Simulation summary

| crystal | symmetry | system | observed | method | remark | result |
|---|---|---|---|---|---|---|
| trigonal Ge7C | P3m1, #156 | +1.6% biaxial strain in the (0001) plane | - | DFT (PBE) | doubtful: the k-mesh, or the interpolation on it, may be too coarse | DOS near EF (about ±0.2 eV) 0.090 states/eV per atom |
| Zn2SSe | P-4m2 | +1.5% biaxial strain in the (110) plane, other dimensions held | - | DFT (PBE) | - | hole conductivity effective mass (directional harmonic mean) 0.299 m_e; total energy per atom referenced to zero strain 3.682 meV atom⁻¹; average in-plane normal stress (+ tensile, − compressive) 1.932 GPa |
| tetragonal TaCu2Al | P4mm, #99 | - | - | DFT (PBEsol) | - | theoretical band gap 0.00 eV |
| monoclinic AlCl3 | C2/m, #12 | +1% uniaxial strain along [010], other dimensions held | - | PBEsol+D3 | - | theoretical min. direct gap 4.899 eV |
| rhombohedral YInN2 | R-3m, #166 | - | - | DFT (PBE) | - | direction-averaged optical dielectric constant 8.687 |
| hexagonal YFe5 | P6/mmm, #191 | -3% biaxial strain in the (0001) plane | unstrained YFe5 (P6/mmm): volume 13.90 Å³/atom (diffraction) | DFT (PBEsol) | - | volume 12.9 Å³ per atom |
| cubic Lu4CoGa12 | Im-3m, #229 | - | - | DFT (PBE) | - | E_form -0.50 eV per atom |
| orthorhombic Al4B4N7As | Pmm2, #25 | - | - | DFT (LDA) | doubtful: it includes the strain energy of another functional's geometry | E_form -0.78 eV per atom |
| Na2Cd3Te4 | P-43m | - | - | r2SCAN+rVV10 | - | E_form -0.66 eV per atom |
| hexagonal LaYH6O6 | P-6, #174 | -1.2% biaxial strain in the (0001) plane | - | MS2 | - | electron band mass 0.57 m_e |
| orthorhombic MgZn3O4 | Pmm2, #25 | -1.6% uniaxial strain along [100] | - | DFT (PBE) | - | total energy per atom referenced to zero strain 1.231 meV atom⁻¹; uniaxial stress σ (positive in tension) -1.932 GPa |
| TaVO4 | Cmmm | - | - | r2SCAN+rVV10 | doubtful: it includes the strain energy of another functional's geometry | E_form -2.96 eV per atom |
| trigonal Mg3P2 | P-3m1, #164 | - | - | PBE+D3 | - | Debye characteristic temperature from elastic data 454.4 K |
| Al5P3As2 | R3m | - | - | DFT (PBE) | without LO-TO splitting | highest Γ-point phonon frequency 452 1/cm |
| orthorhombic AlSb | Cmcm, #63 | - | - | revTPSS | - | DOS near EF (about ±0.2 eV) 0.310 states/eV per atom; ΔE relative to the ZB phase 97.41 meV atom⁻¹ |
| C14 NbFe2 | - | -1.5% biaxial strain in the (0001) plane | - | MEAM (force field) | - | volume 13.5 Å³ per atom |
| LiMnBiF6 | P321 | - | - | PBE+U | - | largest local spin magnetic moment μ_spin 4.680 μ_B |
| tetragonal InGaAl2N4 | P-42m, #111 | at 2.5 GPa | - | DFT (PBE) | - | a-axis length 4.576 angstrom; c-axis length 4.570 angstrom; density 5.110 g cm⁻³; average distance from each atom to its closest neighbor 1.951 angstrom; smallest first-neighbour distance of indium 2.120 angstrom; longest In bond length in the first coordination shell 2.120 angstrom |
| trigonal LiMgAlF6 | P-31c, #163 | - | - | SevenNet-0 (machine-learned potential) | - | GH 48.77 GPa; aggregate Young's modulus Y (VRH) 121.5 GPa; single-crystal elastic constant C11 140.0 GPa; single-crystal elastic constant C12 48.84 GPa; single-crystal elastic constant C13 52.32 GPa; single-crystal elastic constant C33 130.0 GPa |
| Li2TaNbO6 | R-3 | +2.4% biaxial strain in the (0001) plane | - | DFT (PBE) | - | theoretical min. direct gap 2.917 eV |
| monoclinic Ni3Sn2Sb2 | C2/m, #12 | +1% biaxial strain in the (100) plane | - | PET-OMAD-S (machine-learned potential) | - | volume 17.9 Å³ per atom |
| orthorhombic HfZr3O8 | Amm2, #38 | - | - | DFT (PBEsol) | doubtful | hole conductivity effective mass (directional harmonic mean) 1.706 m_e |
| CsMnCl3 | R-3m | - | - | SCAN | not the ground state | largest local spin magnetic moment μ_spin 4.423 μ_B |
| rhombohedral Mg3Al2S6 | R3, #146 | - | - | HSE06@PBE | - | theoretical min. direct gap 4.095 eV |